First-principles data

compound  space group  case  measured  functional  remark  result
ilmenite-type CaSnO3  -  at 9 GPa  -  DFT-PBEsol  -  change in volume -5.993 %
ordered Hf0.5Ti0.5VO4  Imm2  +0.8% biaxial strain in the (001) plane  -  PET-OMat-S (machine-learned potential)  -  volume 11.1 Å³ per atom
Sc4AlInN6  C2  -  -  DFT-r2SCAN  -  volume 11.1 Å³ per atom
Sn2GeSi  Cm  +1.6% uniaxial strain along [100], other dimensions held  -  PET-OMat-S (machine-learned potential)  -  energy relative to the unstrained cell 2.118 meV/atom; uniaxial stress, positive in tension 1.461 GPa
WPtS2Se2  C2/m  at 1 GPa  -  r²SCAN+rVV10  -  lattice constant a 12.34 Å; lattice constant b 3.470 Å; lattice constant c 6.314 Å; density 8.289 g/cm³; mean distance to the nearest neighbour 2.437 Å; shortest distance from Pt to its first shell of neighbours 2.409 Å
ordered ReS1.5Te0.5  P3m1  -  -  rVV10  -  density of states within about 0.2 eV of the Fermi level 0.768 states/eV per atom; spin polarisation near the Fermi level 9.74 %; largest spin moment on one atom 0.312 μB
CuPt-ordered In0.5Ga0.5As  -  +1.5% biaxial strain in the (0001) plane  -  PBE+D3(BJ)  -  volume 26.3 Å³ per atom
cubic CdSe  F-43m  on the lattice of HgSe  CdSe (F-43m): Young's modulus 53 GPa (film, on GaSb (211)B substrate, nanoindentation); unstrained CdSe (P63mc): shear modulus 15.3 GPa  DFT-r2SCAN  -  shear modulus (Hill average) 15.89 GPa; Young's modulus (Hill average) 42.74 GPa; elastic constant C11 58.25 GPa; elastic constant C12 39.91 GPa; elastic constant C44 22.95 GPa
Ta-W-Co compound TaWCo4  F-43m  -  -  DFT-PBE  -  density 13.48 g/cm³; mean distance to the nearest neighbour 2.488 Å; lattice constant a 6.664 Å; mean distance from the W site to its 16 nearest neighbours 2.793 Å
SrPbRu2O6  I-42m  -  -  DFT (LDA)  -  density of states within about 0.2 eV of the Fermi level 0.674 states/eV per atom; spin polarisation near the Fermi level -21.85 %; largest spin moment on one atom 0.954 μB
Cs2AgInCl6 double perovskite  Fm-3m  -  highest zone-centre phonon 298 cm⁻¹ (powder, Raman spectroscopy)  DFT-PBE  without LO-TO splitting  highest zone-center phonon frequency 255 cm⁻¹
PbSi2C2Sn  P3m1  on the lattice of GeSi2C2Sn  -  DFT-PBE  -  density of states within about 0.4 eV of the Fermi level 0.299 states/eV per atom
Ge2V3C3Sn2  P3m1  -  -  DFT-PBE  -  volume 17.0 Å³ per atom
WHfSe4 (tungsten hafnium selenide)  P3m1  -  -  DFT (LDA)  -  density of states within about 0.2 eV of the Fermi level 0.299 states/eV per atom
TaWC2  R-3m  -  -  DFT-PBE  -  volume 10.9 Å³ per atom
CoCuSn  P63/mmc  -  -  MACE-MPA-0 (machine-learned potential)  without LO-TO splitting  highest zone-center phonon frequency 235 cm⁻¹
Si6GeC5  P31m  -  -  PBEsol+D3(BJ)  -  hole mass (harmonic mean over directions) 0.538 m_e
Fe-Co-Pt compound Fe4Co5Pt  Cmmm  +1% uniaxial strain along [001]  -  PET-OMat-S (machine-learned potential)  -  energy relative to the unstrained cell 0.518 meV/atom; uniaxial stress, positive in tension 1.420 GPa
Sn2Si4CGe5  Cm  at 4 GPa  -  DFT-r2SCAN  -  volume 20.5 Å³ per atom
ordered W0.5Mo0.5Se0.5TeS0.5  P3m1  -  -  DFT-r2SCAN  -  hole mass (harmonic mean over directions) 0.995 m_e
InGaO3 (indium gallium oxide)  Cm  -1.5% uniaxial strain along [010]  -  DFT-PBEsol  -  lattice constant a 12.62 Å; lattice constant b 3.182 Å; lattice constant c 6.026 Å; density 6.462 g/cm³; mean distance to the nearest neighbour 1.945 Å; shortest distance from O to its first shell of neighbours 1.853 Å
Bi2TiAlO6 (bismuth titanium aluminum oxide)  Amm2  -  -  DFT-PBEsol  -  density 8.262 g/cm³; mean distance to the nearest neighbour 1.958 Å; lattice constant a 7.731 Å; lattice constant b 5.479 Å; lattice constant c 5.587 Å; mean distance from the Ti site to its 4 nearest neighbours 1.953 Å
KGaSiO4  P63  -  -  SCAN  -  formation energy -2.60 eV per atom
AlBP2  P-6m2  at 3 GPa  -  PBEsol+D3(BJ)  -  volume 13.7 Å³ per atom
ReSTe  P63mc  -  ReSTe (F-43m): volume 21.11 Å³/atom (296 K, diffraction)  PBE+D3(BJ)  -  volume 19.8 Å³ per atom
HfWO4 (hafnium tungsten oxide)  P4/mmm  -  -  DFT-r2SCAN  -  density of states within about 0.2 eV of the Fermi level 0.689 states/eV per atom
Ru-Pt-Ni compound RuPt2Ni  P4/mmm  -3.6% uniaxial strain along [110], other dimensions held  -  DFT-PBE  -  lowest optical phonon at the zone centre (negative if imaginary) 111.2 cm⁻¹
ordered HfSn0.5Si0.25Ge0.25O4  Pmmm  -  -  PET-OMat-S (machine-learned potential)  -  volume 11.7 Å³ per atom
B20 RuGe  P213  at 6 GPa  RuGe (FeSi type, P213) at ambient pressure: a = 4.846 Å (x-ray diffraction)  DFT-r2SCAN  -  lattice constant a 4.809 Å; density 10.37 g/cm³; mean distance to the nearest neighbour 2.439 Å; shortest distance from Ge to its first shell of neighbours 2.439 Å; longest distance from Ge to its first shell of neighbours 2.464 Å; change in volume -2.913 %
In3P2As  Pmm2  +2% biaxial strain in the (001) plane, other dimensions held  -  DFT-r2SCAN  -  energy relative to the unstrained cell 9.159 meV/atom; mean in-plane stress, positive in tension 2.645 GPa
NiBrI  R3m  +4.5% biaxial strain in the (0001) plane  -  vdW-DF-C09  -  largest spin moment on one atom 1.288 μB
ordered Si0.5Ge0.5  P3m1  +1.5% biaxial strain in the (0001) plane, other dimensions held  -  GFN1-xTB (tight binding)  -  energy relative to the unstrained cell 5.576 meV/atom; mean in-plane stress, positive in tension 2.474 GPa